{"compound": "Cd5SSe4", "space_group": "R3m", "method": "HSE06", "theoretical minimum direct band gap [eV]": 1.598}
{"compound": "ordered Ge₀.₅Si₀.₅O₂", "space_group": "P2₁/c", "system": "+1.5% uniaxial strain along [001]", "method": "HSE06@PBE", "theoretical minimum direct band gap [eV]": 4.894}
{"compound": "sulvanite-type copper tantalum telluride", "method": "r2SCAN+rVV10", "theoretical minimum direct band gap [eV]": 1.744}
{"compound": "ordered Si₀.₅Ge₀.₅", "space_group": "Imm2", "system": "+2% biaxial strain in the (001) plane, other dimensions held", "method": "GFN1-xTB (tight binding)", "remark": "doubtful: the gap is so narrow that the bands may be crossed or inverted", "theoretical minimum direct band gap [eV]": 0.095}
{"compound": "PbCaHf₂O₆", "space_group": "P4/mmm", "method": "GLLB-SC", "theoretical minimum direct band gap [eV]": 5.893}
{"compound": "GaAlNP", "space_group": "Pmc2₁", "method": "GW (G0W0@PBEsol)", "theoretical minimum direct band gap [eV]": 1.192}
{"compound": "PbSnBr₄", "space_group": "C2/m", "system": "on the lattice of PbSnCl4", "method": "LDA (VWN)", "theoretical minimum direct band gap [eV]": 1.941}
{"compound": "mercury sulfide", "space_group": "P6₃mc", "method": "HSE06", "theoretical minimum direct band gap [eV]": 0.450, "experiment": "HgS (P3121): band gap 2.0 eV (red form)"}
{"compound": "WMoS₂Se₂", "space_group": "P3m1", "system": "at 2 GPa", "method": "GLLB-SC", "theoretical minimum direct band gap [eV]": 1.541, "experiment": "WMoS2Se2 (alloy, P63/mmc): optical gap 1.74 eV (nanostructure, UV-Vis absorbance)"}
{"compound": "tetragonal potassium bifluoride", "system": "-1.5% uniaxial strain along [100]", "method": "HSE06@PBE", "theoretical minimum direct band gap [eV]": 9.117}
{"compound": "Mg₂CdZn₃O₆", "space_group": "P3m1", "method": "HSE06@PBE", "theoretical minimum direct band gap [eV]": 2.828}
{"compound": "hexagonal mercuric oxide", "system": "+0.75% uniaxial strain along [1-100]", "method": "HSE06@PBE", "theoretical minimum direct band gap [eV]": 2.377}
{"compound": "ordered Ge₀.₁₈₇₅Si₀.₈₁₂₅", "space_group": "Cm", "system": "-0.8% biaxial strain in the (001) plane", "method": "HSE06@PBE", "theoretical minimum direct band gap [eV]": 1.536}
{"compound": "6H-silicon carbide", "space_group": "P6₃mc", "method": "PBE", "theoretical minimum direct band gap [eV]": 3.127, "experiment": "SiC (3C, F-43m): smallest direct gap 6.0 eV (298 K)"}
{"compound": "AgLiS", "space_group": "Cmcm", "system": "+1% biaxial strain in the (010) plane", "method": "HSE06@PBE", "theoretical minimum direct band gap [eV]": 2.923}
{"compound": "LaYAl₂O₆", "space_group": "I-42m", "method": "PBEsol", "theoretical minimum direct band gap [eV]": 3.605}
{"compound": "Ga₅AlP₆", "space_group": "Pm", "system": "+3% biaxial strain in the (001) plane", "method": "r2SCAN", "theoretical minimum direct band gap [eV]": 1.653}
{"compound": "GaSc₃O₆", "space_group": "R3", "method": "HSE06", "theoretical minimum direct band gap [eV]": 6.274}
{"compound": "SnSi₂O₆", "space_group": "C2", "system": "-2.4% biaxial strain in the (001) plane", "method": "GW (G0W0@PBE)", "theoretical minimum direct band gap [eV]": 6.162}
{"compound": "AuCu₃O₂", "space_group": "R-3m", "system": "at 2.5 GPa", "method": "HSE03", "theoretical minimum direct band gap [eV]": 1.575}
{"compound": "LaPbAlTiO₆", "space_group": "F-43m", "method": "HSE06", "theoretical minimum direct band gap [eV]": 4.108}
{"compound": "silver aluminum sulfide", "space_group": "P3m1", "method": "PBE0", "theoretical minimum direct band gap [eV]": 3.667, "experiment": "AgAlS2 (I-42d): band gap 3.13 eV (single crystal, room-temperature gap)"}
{"compound": "W₂MoS₅Se", "space_group": "Cm", "system": "+2% uniaxial strain along [010], other dimensions held", "method": "GFN1-xTB (tight binding)", "theoretical minimum direct band gap [eV]": 1.961}
{"compound": "ordered Zr₀.₂₅Ti₀.₇₅O₂", "space_group": "P-4m2", "system": "at 12 GPa", "method": "PBE", "theoretical minimum direct band gap [eV]": 2.255}